TiAuSi₂ [P4/mmm, no. 123] was studied in r2SCAN+SOC, where its volume equals 14.9 Å³ per atom.

Within LDA, SrCaMgPAs [Cmc2₁, no. 36] (under 1.5 GPa) is found to have a volume of 23.7 Å³ per atom.

SrRuTeO₆ [P312, no. 149] (under 10 GPa) was studied in PBEsol, where its volume equals 12.8 Å³ per atom.

Within PBEsol, AgHg2Ga [R3m] is found to have a volume of 19.7 Å³ per atom.

Within r2SCAN, Lu2Al2GaN5 [R-3m] is found to have a volume of 10.5 Å³ per atom.

InGaAl₃As₅ [Imm2, no. 44] was studied in GFN1-xTB (tight binding), where its volume equals 22.8 Å³ per atom.

BaAu2Sn2 [I4/mmm] was studied in r2SCAN, where its volume equals 26.5 Å³ per atom. As measured, BaAu2Sn2 (P4/nmm) has a volume of 25.76 Å³/atom (273 K, diffraction).

Mg2Si [Fm-3m] was studied in PET-OMAD-S (machine-learned potential), where its volume equals 21.1 Å³ per atom. In the lab, Mg2Si (Fm-3m) shows a volume of 21.34 Å³/atom (diffraction).

Within r2SCAN, Ti₂HgI₂Br₂ [C2/m, no. 12] is found to have a volume of 31.0 Å³ per atom.

BeCd₃S₄ [P4̄3m, no. 215] was studied in PET-OMat-S (machine-learned potential), where its volume equals 22.7 Å³ per atom.

Within PBEsol, α-PbBiVO₅ is found to have a volume of 15.7 Å³ per atom.

Within r2SCAN+D3(BJ)-ATM, Cs₂Li₂OIBr [I4mm, no. 107] is found to have a volume of 28.3 Å³ per atom.

NbRh [P4/mmm, no. 123] was studied in MS2, where its volume equals 15.5 Å³ per atom. In the lab, it shows a volume of 15.38 Å³/atom (diffraction).

BeCuGaTe₃ [Cm, no. 8] was studied in PBEsol, where its volume equals 25.1 Å³ per atom.

Within PBEsol, Ti3InN [Pm-3m] (+3% uniaxial strain along [001]) is found to have a volume of 14.4 Å³ per atom.

Cd₃Zn₃S₅Se [P3m1, no. 156] was studied in PBEsol, where its volume equals 22.4 Å³ per atom.

AgSO₄ [P1̄, no. 2] was studied in PBEsol, where its volume equals 14.0 Å³ per atom.

La4Hf3ZrGe4 [C2/m] was studied in PBEsol, where its volume equals 24.2 Å³ per atom.

Ga₄B₂As₃Sb₃ [P3m1, no. 156] was studied in LDA, where its volume equals 21.9 Å³ per atom.

Within HSE06, Au₂Ga₂Se₃Te [C2, no. 5] is found to have a volume of 26.0 Å³ per atom.

MgTe [R3m] was studied in PBEsol+D3(BJ), where its volume equals 32.2 Å³ per atom. As measured, MgTe (P63mc) has a volume of 33.00 Å³/atom (diffraction).

Within HSE12s, Ti₈Hg [I4/mmm, no. 139] is found to have a volume of 17.5 Å³ per atom.

Cd2Mg2SSe3 [P3m1] was studied in LDA, where its volume equals 25.3 Å³ per atom.

Ca₂ZnAl₆ [C2/m, no. 12] was studied in PBEsol, where its volume equals 19.7 Å³ per atom.

BaV2O6 [C222] was studied in HSE06, where its volume equals 15.9 Å³ per atom.

Within PBEsol, In5Ge [P2/m] is found to have a volume of 24.5 Å³ per atom.

TiAg₂Au [I4/mmm, no. 139] was studied in HSE06 (remark: doubtful: it relaxed to a cell whose proportions differ from the given one's by over 8%), where its volume equals 17.7 Å³ per atom.

PbSe₂ [I4/mcm, no. 140] (under 1.5 GPa) was studied in GFN1-xTB (tight binding), where its volume equals 23.0 Å³ per atom.

Within HSE06+D3(BJ), Sn3Pt2S8Se2 [P3m1] (-1% uniaxial strain along [11-20]) is found to have a volume of 20.4 Å³ per atom.

Within PBEsol, Ti₂SiO [R3m, no. 160] is found to have a volume of 12.0 Å³ per atom.

Within BEEF-vdW, Hf2N [P-3m1] is found to have a volume of 15.6 Å³ per atom.

Hf₄RuAlC₂ [P6̄m2, no. 187] was studied in HSE12s, where its volume equals 15.9 Å³ per atom.